DFT results

HSE06 hybrid DFT predicts that LuO2 (C2/m) has a volume of 12.2 Å³ per atom.

r2SCAN meta-GGA gives NaGaO2 (Pna21) a volume of 13.1 Å³ per atom. Experimentally, NaGaO2 (Pna21) has a volume of 13.12 Å³/atom (diffraction).

DFT (PBEsol) gives CsCl2 (C2/m) a volume of 37.6 Å³ per atom.

HSE06 hybrid DFT gives Li2MgCoN2 (R3m) (remark: not the ground state) a volume of 9.8 Å³ per atom.

PET-MAD-S 1.6 (machine-learned potential) gives ScInZnN (Cmcm) a volume of 16.8 Å³ per atom.

DFT (PBEsol) predicts that ordered In0.6Ga0.4As0.5P0.3Sb0.2 (Cm) has a volume of 26.3 Å³ per atom.

PET-OMat-S (machine-learned potential) gives Cu3Al2Te6 (R3) a volume of 28.4 Å³ per atom.

MACE-MPA-0+D3(BJ) (machine-learned potential) predicts that In2GaTeSe2 (Cm) has a volume of 29.7 Å³ per atom.

DFT (PBEsol) gives ordered Nb2In0.5Al0.5C (Amm2) a volume of 14.9 Å³ per atom.

DFT (PBEsol) gives BaHg2 (Imma) a volume of 29.7 Å³ per atom.

rVV10 predicts that TaSn2SSe5 (Cm) has a volume of 26.2 Å³ per atom.

PET-OMat-S+D3(BJ) (machine-learned potential) predicts that TaRuFeAl (F-43m) has a volume of 13.5 Å³ per atom.

EAM (force field) gives FeW3 (Fm-3m) a volume of 14.9 Å³ per atom.

MACE-MPA-0 (machine-learned potential) gives 3R-copper aluminum oxide a volume of 10.3 Å³ per atom. When CuAlO2 (R-3m) is measured, the volume is 10.04 Å³/atom (diffraction).

PET-MAD-S 1.6 (machine-learned potential) gives Nb2PtGa3 (P63/mmc) a volume of 15.6 Å³ per atom.

DFT (PBEsol) gives BaCaSnP2 (Cmc21) a volume of 27.4 Å³ per atom.

PET-OMat-S (machine-learned potential) gives Li6Ce2Bi3As (Cm) a volume of 22.8 Å³ per atom.

DFT (PBEsol) predicts that CoRhCu2Al4 (Cmm2) has a volume of 12.7 Å³ per atom.

PET-OMAD-S (machine-learned potential) gives Nb3MoAs6 (Cm) a volume of 18.1 Å³ per atom.

HSE06+D3(BJ) predicts that Pt2PdTe6 (P-31m) has a volume of 23.0 Å³ per atom.

HSE06 hybrid DFT gives In3Ga4P2As5 (Cm) a volume of 24.4 Å³ per atom.

HSE06 hybrid DFT predicts that Zr2O (P42/mnm) has a volume of 15.8 Å³ per atom.

r2SCAN meta-GGA gives Sr2Bi2O2Te3 (C2/m) a volume of 28.6 Å³ per atom.

HSE06 hybrid DFT gives Hf2ScRu4In (P2/m) a volume of 16.5 Å³ per atom.